First-principles data

crystal & symmetry & functional & remark & result & measured \\
\hline
MgPbTi2O6 & I4mm & PBEsol & - & one-third of the trace of the high-frequency dielectric tensor 5.404; n∞ (orientational average) 2.325; birefringence Δn (ne − no) -0.050 & - \\
BiNbO4 & I41/amd & PBEsol & - & one-third of the trace of the high-frequency dielectric tensor 5.287; n∞ (orientational average) 2.299; birefringence Δn (ne − no) 0.247 & - \\
InGa2N3 & Cmc21 & r2SCAN+D3(BJ) & - & one-third of the trace of the high-frequency dielectric tensor 6.080; n∞ (orientational average) 2.466 & InGa2N3 (alloy, P63mc): electronic permittivity 5.48 (film, NIR-UV spectroscopic ellipsometry) \\
ordered Sn0.25Si0.25Ge0.5O2 & C2 & r2SCAN & - & one-third of the trace of the high-frequency dielectric tensor 2.759; n∞ (orientational average) 1.661 & - \\
hexagonal LaCl3 & - & PBEsol & - & one-third of the trace of the high-frequency dielectric tensor 3.923; n∞ (orientational average) 1.981; birefringence Δn (ne − no) 0.090 & electronic permittivity 3.71 (hexagonal, single crystal, along c, IR reststrahlen reflection fit), refractive index 1.9 (hexagonal) \\
MgZnSn2O6 & R3 & PBE & - & one-third of the trace of the high-frequency dielectric tensor 4.348; n∞ (orientational average) 2.085 & - \\
ordered AgBr0.5Cl0.5 & P4/mmm & r2SCAN & - & one-third of the trace of the high-frequency dielectric tensor 4.867; n∞ (orientational average) 2.206 & - \\
ordered AcOBr0.25Cl0.75 & I4mm & PBEsol & - & one-third of the trace of the high-frequency dielectric tensor 4.264; n∞ (orientational average) 2.065; birefringence Δn (ne − no) -0.030 & - \\
ordered Ba0.5Sr0.5Zr0.5Ti0.5O3 & F-43m & PBEsol & - & one-third of the trace of the high-frequency dielectric tensor 5.508; n∞ (orientational average) 2.347; birefringence Δn (ne − no) 0.000 & - \\
fluorite CaF2 & - & PBE & - & one-third of the trace of the high-frequency dielectric tensor 2.264; n∞ (orientational average) 1.505; birefringence Δn (ne − no) 0.000 & electronic permittivity 2.06 (fluorite, above 10^12 Hz), refractive index 1.43 (mean index); CaF2 (Fm-3m): size of the birefringence 0.0025 (evaporated film, from columnar microstructure, optic axis normal to film) \\
Rb4PdPtC4 & C2/m & PBEsol & doubtful & one-third of the trace of the high-frequency dielectric tensor 6.092; n∞ (orientational average) 2.468 & - \\
HfZr3O8 & P-4m2 & PBE & - & one-third of the trace of the high-frequency dielectric tensor 5.371 & - \\